Calculated properties

Ni₆NbSb (space group Pmm2) by r²SCAN → shear modulus 65 GPa, Young's modulus 177 GPa
TaTl₃S₄ (space group I4̄3m) by HSE → volume 29.7 Å³/atom [expt.: volume = 28.20 Å³/atom (diffraction)]
InN3 (space group R-3m) by HSE → theoretical band gap 2.01 eV
SrCoN (space group Cmcm) by r²SCAN → formation energy -0.56 eV/atom
Al₅MoTi₄ (space group C2/m) by r²SCAN → magnetic moment 0.00 μB/atom
L10 IrMn (space group P4/mmm) by r²SCAN → formation energy -0.47 eV/atom
CaGa2P2 (space group R-3m) by HSE → theoretical band gap 0.74 eV
Ba2TaMoO6 (space group Fm-3m) by r2SCAN+U → volume 13.9 Å³/atom
TiPO₄F (space group C2/c) by r2SCAN+rVV10 → volume 11.7 Å³/atom
Rb2Ge2O3 (space group I213) by GW (G0W0@HSE06) → theoretical band gap 3.75 eV
Sn₂HfO₆ (space group Pnnm), gap: HSE06, wavelength: 589, thickness: 500 by an independent-particle absorption spectrum with spin-orbit coupling (PBE, with HSE06's shift) → Abbe number with spin-orbit coupling 38.4
Co₂VTaAs₂ (space group Pmn2₁) by r²SCAN → magnetic moment 0.00 μB/atom
tausonite (strontium titanate), no spin by GGA-PBE → density 4.99 g/cm³, cohesive energy 6.39 eV/atom [expt.: SrTiO3 (Pm-3m): density = 5.13 g/cm³ (synthetic)]
V₄TeS₈Br₄ (space group Pmmn), bands: r2scan by constrained RPA (on r2SCAN's bands without spin) → repulsion U in the frontier d bands by constrained RPA 2.3 eV, Hund's coupling J in the frontier d bands by constrained RPA 0.32 eV, ratio U/W of the frontier d bands by constrained RPA 1.32
NiCo₂P (space group I4̄) by r²SCAN → density 8.00 g/cm³, energy above competing phases 78 meV/atom, cohesive energy 4.68 eV/atom, states at Fermi level 0.43 per eV per atom
ammonium fluoride-III by r2SCAN+rVV10 → density 1.81 g/cm³, energy above competing phases -34 meV/atom, cohesive energy 3.47 eV/atom [expt.: NH4F (solid, P63mc): density = 1.015 g/cm³ (298 K)]
AgCuSe (copper silver selenide) (space group Cmcm) by HSE → theoretical band gap 1.40 eV
Hg₂Tl₂Se₃S (space group P1) by DD-RSH-CAM with spin-orbit coupling → theoretical excess of the least direct gap over the band gap by DD-RSH-CAM 0.61 eV
TiSi3O8 (space group P3221) by r²SCAN → formation energy -3.05 eV/atom
Ni₃O₄ (space group Fd3̄m) by GGA-PBE → bulk modulus 186 GPa
AcSCl (space group Pnma), start: r²SCAN by G0W0@r2SCAN → least direct gap by G0W0 from r2SCAN 5.00 eV, excess of the least direct gap over the band gap by G0W0 from r2SCAN 0.14 eV
SbSeI (antimony selenoiodide) (space group P3m1) by HSE → theoretical band gap 1.59 eV [expt.: SbSeI (Pnma): band gap = 1.66 eV]
MoCoAs₂O₆ (space group I4̄2d) by r2SCAN+U → density 4.39 g/cm³, energy above competing phases 56 meV/atom
FeAl3O6 (space group R-3) by r2SCAN+U → formation energy -2.94 eV/atom